Simulation summary

Task: estimate the GFN1-xTB (tight binding) result for Ti₃HfO₈ in P2/m.
Answer: V/N 10 A^3/atom

Task: estimate the PET-OMat-S (machine-learned potential) result for Cd₂PCl in R3m (+1.6% isotropic strain within the (0001) plane).
Answer: V/N 30 A^3/atom

Q: What does PET-OMAD-S (machine-learned potential) give for SnSiO₄ in Pc (+1.5% isotropic strain within the (001) plane)?
A: The V/N is 18 A^3/atom.

Task: estimate the rigid-ion Morse (force field) result for cubic perovskite calcium zirconium oxide (under an applied pressure of 3 GPa).
Answer: V/N 14 A^3/atom
Measurements on CaZrO3 (Pm-3m) at ambient pressure find a volume of 12.99 Å³/atom (diffraction).

Q: What does PBE give for Na₂H₄NiSe₂O₁₀ in P1̄ (-2% isotropic strain within the (100) plane)?
A: The V/N is 11 A^3/atom.

Q: What does r²SCAN+rVV10 give for Mg₂SSe in P4̄m2 (+1% isotropic strain within the (001) plane)?
A: The V/N is 24 A^3/atom.

Q: What does PET-OMat-S (machine-learned potential) give for V₂SiN in P4/mmm (remark: not the ground state)?
A: The V/N is 12 A^3/atom.

Task: estimate the GFN1-xTB (tight binding) result for AlGaPAs in P3m1 (+0.5% isotropic strain within the (0001) plane).
Answer: V/N 23 A^3/atom

Task: estimate the PBE result for GaAgSeTe in P4/mmm.
Answer: V/N 23 A^3/atom

Task: estimate the LDA result for Si₅C₃ in P4̄3m.
Answer: V/N 12 A^3/atom

Q: What does PBEsol give for TiMo2 in Fmmm (+1.5% biaxial strain in the (010) plane)?
A: The V/N is 16 A^3/atom.

Q: What does PET-OMat-S (machine-learned potential) give for Co₂GeSi in P4/mmm?
A: The V/N is 12 A^3/atom.

Task: estimate the PBEsol result for alpha-aluminium hydride (+2% [0001] uniaxial strain).
Answer: V/N 8 A^3/atom
Measurements on unstrained AlH3 (Pnnm) find a volume of 9.52 Å³/atom (293 K, diffraction).

Q: What does PBE give for cubic Laves phase W₂Hf?
A: The V/N is 18 A^3/atom.
In experiments on it, the volume is 18.08 Å³/atom (diffraction).

Task: estimate the SevenNet-0+D3(BJ) (machine-learned potential) result for ZrTiO4 in Cmmm.
Answer: V/N 12 A^3/atom

Task: estimate the PBE result for CsRbSnI6 in F-43m.
Answer: V/N 47 A^3/atom